Formula & Space group & System & Functional & Remark & Result & measured \\
\hline
ordered AgBiSe$_{0.5}$S$_{2.5}$ & Cm, no. 8 & under an applied pressure of 3 GPa & hybrid DFT (HSE06) & doubtful: the average over energy may be far from the value at the Fermi level itself, and can even change the other way & DOS within ~0.2 eV of E$_{F}$ 0.365 states/eV per atom & - \\
C$_{10}$H$_{6}$Te$_{2}$ & P$\bar{1}$, no. 2 & - & PET-OMat-S+D3(BJ) (machine-learned potential) & - & V/N 12.5 Å³/atom & volume 13.11 Å³/atom (298 K, diffraction) \\
A15 Ti$_{3}$Ir & Pm$\bar{3}$n, no. 223 & - & r2SCAN+D3(BJ)-ATM & - & V/N 15.4 Å³/atom & volume 15.71 Å³/atom (diffraction) \\
Pt2Cu7 & P-31m & - & PBEsol+SOC & - & DOS within ~0.2 eV of E$_{F}$ 0.418 states/eV per atom & - \\
ZrTaNb$_{6}$ & Amm2, no. 38 & - & DFT (r2SCAN) & - & θ$_{D}$ from elastic constants 228.7 K & - \\
ordered GeSb$_{2}$Se$_{0.5}$Te$_{3.5}$ & Pm, no. 6 & shear strain of +2.25% between the [010] and [001] directions & DFT (LDA) & - & energy relative to the unstrained structure 1.480 meV atom⁻¹; shear stress 0.702 GPa & - \\
AgHgSI & Pmma & - & PET-OMat-S (machine-learned potential) & - & V/N 30.9 Å³/atom & volume 29.06 Å³/atom (diffraction) \\
Hf3NbC2Si2 & P-6m2 & - & PET-MAD-S 1.6 (machine-learned potential) & - & VRH shear modulus G 92.27 GPa; VRH Young's modulus 232.1 GPa; highest zone-center phonon frequency of the computed cell 581.6 cm-1; energy relative to the P3m1 ordering -6.487 meV atom⁻¹; isotropic Poisson ratio (VRH) 0.258; longitudinal sound speed in the polycrystalline material 5.385 km s⁻¹ & - \\
WTe$_{2}$ & P$\bar{6}$m2, no. 187 & -0.5% equibiaxial strain in (0001) & HSE03 & - & computed band gap E$_{g}$ 1.24 eV & WTe2 (1T', 6-layer polytype): band gap 0.06 eV (quantum spin Hall monolayer on bilayer graphene/6H-SiC, ARPES) \\
Ag$_{15}$P$_{4}$S$_{16}$Cl$_{3}$ & I$\bar{4}$3d, no. 220 & -3% equibiaxial strain in (110) & PET-OMAD-S (machine-learned potential) & doubtful: the cells may differ in a second way, such as a distortion that only some of them made, so their differences needn't come from the stated change & V/N 20.3 Å³/atom & unstrained Ag15P4S16Cl3 (I-43d): volume 21.49 Å³/atom (diffraction) \\
CdCuO$_{2}$ & I$\bar{4}$2d, no. 122 & - & DFT (r2SCAN) & - & density 6.298 g/cc; mean nearest-neighbor separation 2.016 Å; cell parameter a 4.738 Å; c-axis lattice parameter 9.768 Å; mean distance d$_{avg}$ of the 4 nearest atoms from the Cu site 1.950 Å & - \\
TiCo & Pm-3m & -2.4% uniaxial strain along [111] & DFT (r2SCAN) & - & DOS within ~0.2 eV of E$_{F}$ 0.591 states/eV per atom; mean Fermi velocity ⟨v$_{F}$⟩ 4.331 10⁵ m/s; spin polarisation near the Fermi level 68.58 % & - \\
Pb$_{4}$SiC$_{5}$ & R3m, no. 160 & - & rev-vdW-DF2 & - & enthalpy of formation 1.58 eV atom⁻¹ & - \\
Co$_{2}$Ir$_{2}$NiAg & Amm2, no. 38 & - & SevenNet-0 (machine-learned potential) & - & enthalpy of formation 0.24 eV atom⁻¹ & - \\
ordered RbNaAgSb$_{0.5}$P$_{0.5}$ & Pm, no. 6 & - & DFT (PBEsol) & - & computed minimum direct band gap 1.089 eV & - \\
Xe & Im-3m & at 2 GPa & HSE06+D3 & - & computed band gap E$_{g}$ 7.51 eV & Xe (Fm-3m) at ambient pressure: optical gap 8.37 eV (n=1 exciton in vacuum-ultraviolet absorption) \\
MgCdHgS3 & C2221 & - & rMS-RPBEl & - & V/N 25.4 Å³/atom & - \\
CmS$_{2}$ & P2$_{1}$/m, no. 11 & - & DFT (PBEsol) & - & cell parameter a 3.860 Å; cell parameter along the b axis 3.844 Å; c-axis lattice parameter 7.909 Å; density 8.808 g/cc; mean nearest-neighbor separation 2.786 Å; lattice angle β of the conventional cell 90.18 degrees & - \\
Sn5STe4 & Imm2 & +3% biaxial strain in the (100) plane, other dimensions held & revTPSS & - & computed band gap E$_{g}$ 0.19 eV & - \\
SrAsH & R3m, no. 160 & +0.75% equibiaxial strain in (0001) & DFT (r2SCAN) & - & harmonic mean of the directional hole effective masses 0.292 m_e; median of the optical transition energies 4.625 eV; energy relative to the unstrained structure 0.529 meV atom⁻¹; mean in-plane stress σ$_{∥}$ (positive = tensile) 0.555 GPa & - \\
ordered Hf$_{0.5}$Zr$_{0.5}$Se$_{1.75}$Te$_{0.25}$ & Cm, no. 8 & under uniaxial strain of +2% in the [001] direction, other dimensions fixed & HSE12s & - & computed band gap E$_{g}$ 0.41 eV & - \\
Ti5Ni3 & P4/mmm & - & MS0 & - & computed band gap E$_{g}$ 0.00 eV & - \\
ZrNi$_{2}$Sb & P6$_{3}$/mmc, no. 194 & - & RPA@r2SCAN & - & enthalpy of formation -0.60 eV atom⁻¹ & - \\
SrCo$_{3}$ & R$\bar{3}$m, no. 166 & - & DFT (r2SCAN) & - & magnetic moment 1.14 μ_B/atom & - \\